| Formula | Symmetry | System | Theory | Remark | Result | observed |
|---|---|---|---|---|---|---|
| Zr3VN4 | Pm-3m, cubic | (001) plane strained biaxially by -0.5% | DFT (PBE) | - | density 6.896 g/cm³; mean distance to the nearest neighbour 2.249 Å; shortest distance from V to its first shell of neighbours 2.249 Å; longest distance from V to its first shell of neighbours 2.265 Å; strain normal to the (001) plane 0.199 % | - |
| In2SeS | Pmn2_1, orthorhombic | - | DFT (PBEsol) | - | lattice constant a 4.038 Å; lattice constant b 10.85 Å; density 5.795 g/cm³; mean distance to the nearest neighbour 2.580 Å | - |
| Be2C | Fm-3m | +3% uniaxial strain along [110], other dimensions held | PBEsol+D3 | - | calculated band gap 1.9 eV | - |
| gallium sesquisulfide | Imm2, orthorhombic | at p = 2 GPa | DFT-LDA | - | static dielectric constant 10 | Ga2S3 (γ, F-43m) at ambient pressure: static permittivity = 7.5 (298 K, infrared reflectivity) |
| CeB6 | Pm-3m | - | DFT (r2SCAN) | - | lowest optical phonon at the zone centre (negative if imaginary) 183.0 cm⁻¹ | - |
| B2 NiAl | Pm-3m | at 2 GPa | DFT (PBEsol) | - | volume 12 Å³/atom | NiAl (Pm-3m) at ambient pressure: volume = 11.96 Å³/atom (diffraction) |
| Sn2CSi5 | Cmm2, orthorhombic | - | SCAN | doubtful: it includes the strain energy of another functional's geometry | formation energy 0.4 eV/atom | - |
| Al4P3N | Amm2 | - | hybrid DFT (HSE06) | - | calculated band gap 0.4 eV | - |
| Ca2Cd2AlAs | P-6 | - | PET-OMat-S (machine-learned potential) | - | volume 24 Å³/atom | - |
| B20 iron monosilicide | - | - | DFT (PBEsol) | - | volume 11 Å³/atom | - |
| Mg3HgSTe3 | Pmm2, orthorhombic | - | DFT (PBEsol) | - | density 4.634 g/cm³; mean distance to the nearest neighbour 2.628 Å; lattice constant a 4.451 Å; lattice constant b 8.957 Å; lattice constant c 6.186 Å; mean distance from the Mg site to its 4 nearest neighbours 2.723 Å | - |
| Ta4C3Si | P6_3/mmc, hexagonal | - | DFT (PBEsol) | - | density of states within about 0.4 eV of the Fermi level 0.370 states/eV per atom | - |
| HfZr3Se8 | R-3m, rhombohedral | - | DFT (PBE) | doubtful | density of states within about 0.4 eV of the Fermi level 0.324 states/eV per atom | - |
| vanadium mononitride | Fm-3m, cubic | in the NbN lattice | DFT-LDA | - | net magnetic moment 0.3 μB/atom | - |
| Sn4SSeTe2 | Pm, monoclinic | (001) plane strained biaxially by -0.8% | DFT-LDA | - | volume 27 Å³/atom | - |
| boron nitride | P-6m2, hexagonal | (0001) plane strained biaxially by -3% | rev-vdW-DF2 | - | strain normal to the (0001) plane -0.216 % | - |
| InZnAlO4 | R3m, rhombohedral | - | mBJ | - | calculated smallest direct gap 2.439 eV | - |
| iron(III) telluride | P-31c, trigonal | - | PET-OMat-S (machine-learned potential) | - | formation energy -0.1 eV/atom | - |
| CrB-type HfAl | Cmcm, orthorhombic | at p = 5 GPa | DFT (PBE) | - | volume 18 Å³/atom | - |
| zinc-blende GaN | F-43m | - | hybrid DFT (HSE06) | - | calculated band gap 2.8 eV | band gap = 3.3 eV (zincblende, 0 K, direct) |
| face-centered cubic tantalum metal | - | - | vdW-DF-cx | - | volume 18 Å³/atom | Ta (P-421m): volume = 18.41 Å³/atom (diffraction) |
| WVC2 | Pmm2 | - | DFT (PBEsol) | - | formation energy -0.2 eV/atom | - |
| Zr9Nb | P-6m2 | at 10 GPa | PET-OMat-S (machine-learned potential) | - | volume 21 Å³/atom | - |
| KSr2AsCl2 | P-6m2, hexagonal | - | DFT (PBEsol) | - | elastic Debye temperature 214.2 K | - |